DFT results

HSEsol predicts that villiaumite (NaF) has a computed Eg^dir of 8.57 eV. In the lab, it shows a band gap of 11.6 eV (NaCl structure).
evGW0 predicts that rhombohedral BiI3 (R-3) (structure relaxed with r2SCAN+rVV10) has a computed Eg^dir of 3.73 eV. As measured, it has a smallest direct gap of 1.96 eV (single crystal, spectroscopic ellipsometry).